Computed values

r2SCAN+rVV10 run on TlHCl4 (C2/c) finished: dNN(H–Cl) = 1.56 Å, dNN(Tl–Cl) = 2.57 Å
r2SCAN+rVV10 run on Ca3In5Br12 (P-62m) finished: main component Vzz of the EFG tensor at Ca = -0.79 ×10²¹ V/m², Ca quadrupolar asymmetry parameter ηQ = 0.11, magnitude of the Ca quadrupole coupling constant = 0.784 MHz, highest nuclear quadrupole resonance frequency of calcium = 0.168 MHz
DFT-r2SCAN run on Sc2PtGa3 (Fmmm) finished: Fermi-level density of states = 0.45 per eV per atom
DFT-r2SCAN run on Rh6CaSb4 (P-6m2) finished: unscreened Drude plasma frequency ħω_p = 2.99 eV, minimum unscreened plasma energy over polarizations = 2.91 eV, lowest-energy plasmon = 18.72 eV, αs (opaque sample) = 48 %, daylight transmittance of a 10 nm film = 22 %, spectral width of the hyperbolic regime = 0.00 eV
r2SCAN+rVV10 run on Cs2Ce2PaSe6 (C2/m) finished: electron effective mass me* along the a direction = 20 m0, electron m* (∥ b) = 22 m0
r2SCAN+rVV10 run on VCsSe3 (C2221) finished: ratio of absorption cross-section to particle volume for a small sphere suspended in water at wavelengths of 400 to 700 nm = 15 μm²/μm³, ratio of absorption cross-section to particle volume for a small sphere suspended in water at wavelengths of 700 to 1350 nm = 3.6 μm²/μm³
r2SCAN + SOC run on BaNb4O11 (P6322) finished: r²SCAN bandgap including SOC = 3.12 eV
DFT-r2SCAN run on NiAuAs4 (P21/c) finished: C11 = 230 GPa, C12 = 56.6 GPa, C13 = 56.4 GPa, C22 = 227 GPa, C23 = 55.3 GPa, C33 = 226 GPa
DFT-r2SCAN run on CsCl-type CoSi finished: reflectivity at 450 nm = 48 %, reflectivity at 550 nm = 46 %, reflectivity at 633 nm = 49 %, reflectivity at 650 nm = 49 %
DFT-r2SCAN run on Co7La3B2 (C2/m) finished: enthalpy of formation = -0.1 eV/atom
r2SCAN+U run on BiMnO(PO4) (P-1) finished: C45 = 22.5 GPa, C46 = 2.5 GPa, C56 = 8.9 GPa
r2SCAN+rVV10 run on Cs3Pm2ErTe6 (C2/m) finished: m*_DOS (electrons) = 1.2 m0, NC (300 K) = 3.4e+19 cm^-3, energy offset of the second conduction band from the first = 0.27 eV, mh* = 0.54 m0, valence-band density-of-states effective mass = 1.1 m0, VB effective density of states at room temperature = 2.8e+19 cm^-3
DFT-r2SCAN run on Pd6CaSb (P4/mmm) finished: interband part of Im ε(ω) at a photon energy of 0.5 eV = 31, interband part of Im ε(ω) at a photon energy of 0.75 eV = 36, interband part of Im ε(ω) at a photon energy of 1 eV = 38, interband part of Im ε(ω) at a photon energy of 1.25 eV = 33, interband part of Im ε(ω) at a photon energy of 1.5 eV = 32, interband part of Im ε(ω) at a photon energy of 2 eV = 24
DFT-r2SCAN run on Mo2NpK3O10 (P-1) finished: enthalpy of formation = -2.5 eV/atom
DFT-r2SCAN run on Sr3Pd3Zn (Cmcm) finished: dNN(Pd–Zn) = 2.61 Å, shortest Pd–Pd distance = 2.83 Å, dNN(Sr–Pd) = 3.09 Å
DFT-r2SCAN run on AuYSi (P63/mmc) finished: free-carrier plasma frequency = 3.57 eV, RMS Fermi velocity = 4.65 ×10⁵ m/s, λ × ρ0 = 21.2 ×10⁻¹⁶ Ω m², lowest plasma frequency ωp = 3.05 eV, maximum plasma frequency = 3.80 eV, resistivity × MFP along the best axis = 20.5 ×10⁻¹⁶ Ω m²
r2SCAN+rVV10 run on Ac2CeTl3Se6 (C2/m) finished: saturation magnetization = 0.030 T
DFT-r2SCAN run on Zr3O (R32) finished: volume = 18 Å³/atom [experimental value: Zr3O (R-3c): volume 17.83 Å³/atom (diffraction)]
r2SCAN+rVV10 run on Tl2CdCl4 (Pbam) finished: energy above the convex hull = 16 meV atom⁻¹, cohesive energy Ec = 2.93 eV/atom, crystallographic density Dx = 5.61 g cm⁻³, formation energy per atom including spin-orbit coupling = -1.265 eV/atom
DFT-r2SCAN run on RhIr4 (I4/m) finished: interband part of Im ε(ω) at a photon energy of 0.5 eV = 107, interband part of Im ε(ω) at a photon energy of 0.75 eV = 70, interband part of Im ε(ω) at a photon energy of 1 eV = 49, interband part of Im ε(ω) at a photon energy of 1.25 eV = 39, interband part of Im ε(ω) at a photon energy of 1.5 eV = 40, interband part of Im ε(ω) at a photon energy of 2 eV = 36
DFT-r2SCAN run on GaWFe2 (Fm-3m) finished: Fe spin moment magnitude (with SOC) = 2.04 Bohr magnetons
DFT-r2SCAN run on NiLaSi2 (Cmmm) finished: magnitude of the Ni quadrupole coupling constant = 8.12 MHz, highest nuclear quadrupole resonance frequency of nickel = 4.07 MHz
DFT-r2SCAN run on Zn6CuPd3 (P21/m) finished: Fermi-level density of states = 0.29 per eV per atom
DFT-r2SCAN run on InAu2Sr (R-3m) finished: ⟨V_Bader⟩(Sr) = 19.6 Å3, ⟨V_Bader⟩(Au) = 29.6 Å3, ⟨V_Bader⟩(In) = 22.6 Å3
DFT-r2SCAN run on CaK2P2O6 (C2/m) finished: main component Vzz of the EFG tensor at K = 1.08 ×10²¹ V/m², K quadrupolar asymmetry parameter ηQ = 0.11, magnitude of the K quadrupole coupling constant = 1.57 MHz, highest nuclear quadrupole resonance frequency of potassium = 0.787 MHz, main component Vzz of the EFG tensor at Ca = 0.60 ×10²¹ V/m², Ca quadrupolar asymmetry parameter ηQ = 0.82
DFT-r2SCAN run on RhCsS2 (R-3m) finished: m*_DOS (electrons) = 1.7 m0, NC (300 K) = 5.5e+19 cm^-3, energy offset of the second conduction band from the first = 0.76 eV, mh* = 1.2 m0, valence-band density-of-states effective mass = 4.7 m0, VB effective density of states at room temperature = 2.5e+20 cm^-3
r2SCAN+rVV10 run on BiIn2Zn (P4/mmm) finished: mean net atomic charge of Zn from Bader analysis = -0.09 e, mean net atomic charge of In from Bader analysis = 0.12 e, mean net atomic charge of Bi from Bader analysis = -0.16 e
DFT-r2SCAN run on ScNaP2S6 (Fdd2) finished: m*_DOS (electrons) = 4.4 m0, NC (300 K) = 2.3e+20 cm^-3, energy offset of the second conduction band from the first = 0.00 eV, mh* = 4.0 m0, valence-band density-of-states effective mass = 11 m0, VB effective density of states at room temperature = 9.2e+20 cm^-3
r2SCAN+rVV10 run on Y6Te3Se2S (C2/m) finished: ρλ along the worst axis = 110 ×10⁻¹⁶ Ω m²
DFT-r2SCAN run on NbGaCaO5 (C2/c) finished: electron effective mass along [001] = 0.60 m0, conduction-band effective mass along the bc-plane normal = 1.4 m0, electron m* (∥ b) = 1.8 m0
DFT-r2SCAN run on Ca11Au4In9 (Cmmm) finished: DOS at EF with SOC = 0.41 per eV per atom
DFT-r2SCAN run on Au10Cu2Ca (Fmmm) finished: interband part of Im ε(ω) at a photon energy of 0.5 eV = 96, interband part of Im ε(ω) at a photon energy of 0.75 eV = 60, interband part of Im ε(ω) at a photon energy of 1 eV = 41, interband part of Im ε(ω) at a photon energy of 1.25 eV = 26, interband part of Im ε(ω) at a photon energy of 1.5 eV = 15, interband part of Im ε(ω) at a photon energy of 2 eV = 8.5